DFT results

DFT-HSE06 run on Y2MgS4 in No. 62 finished: theoretical band gap = 3.51 eV; vs observed: Y2MgS4 (phase not stated): band gap = 2.38 eV (monoclinic)
DFT-r2SCAN run on TiVC in P3m1 finished: theoretical band gap = 0.00 eV
DFT-HSE06 run on Sr2CaMoO6 in No. 59 finished: theoretical band gap = 3.40 eV; vs observed: Sr2CaMoO6 (P21/c): optical gap = 2.7 eV (at room temperature, from the onset of optical absorption)
DFT-HSE06 run on Sr6As3N in P21/c finished: theoretical band gap = 1.32 eV